Simulation summary

Compound; Theory; r2SCAN Reuss-averaged bulk modulus at 300 K [GPa]; expt.
B20 FeSi; r2SCAN, Reuss's bound at 300 K; 183.5; bulk modulus 160 GPa (B20, powder, neutron diffraction)